First-principles data

Calculations on MgS [C2/m] with rVV10 yield a cell parameter a of 7.219 Å, a cell length b of 4.163 Å, a unit cell dimension c of 6.802 Å, a D_calc of 1.962 g/cm3, a mean nearest-neighbour distance of 2.437 Å and a S–neighbour distance averaged over the 4 closest atoms of 2.477 Å. Measurements on MgS (Fm-3m) find a density of 2.68 g/cm³ (pycnometry).

With HSE06, we obtain for triclinic SiGeN₂O [P1, triclinic] a cell parameter a of 5.285 Å, a cell length b of 5.462 Å, a unit cell dimension c of 5.679 Å, a D_calc of 3.926 g/cm3, a mean nearest-neighbour distance of 1.700 Å and a shortest Si–neighbor distance in the first coordination shell of 1.634 Å.

With r²SCAN, we obtain for monoclinic MoAs₂ [C2/m, monoclinic] (ε_[001] = +1.5%, uniaxial) a cell parameter a of 9.075 Å, a cell length b of 3.312 Å, a unit cell dimension c of 7.854 Å, a D_calc of 7.971 g/cm3, a mean nearest-neighbour distance of 2.540 Å and a shortest Mo–neighbor distance in the first coordination shell of 2.579 Å. Experiment gives MoAs2 (C2/m) a = 9.064, b = 3.295, c = 7.715 Å (on the paper's own axes).

Calculations on tetragonal NaGaO₂ [I4̄2d, tetragonal] with r²SCAN yield a cell parameter a of 5.174 Å, a unit cell dimension c of 7.668 Å, a D_calc of 4.036 g/cm3 and a mean nearest-neighbour distance of 1.968 Å. As measured, NaGaO2 (β-NaFeO2 type, Pna21) has a density of 3.91 g/cm³.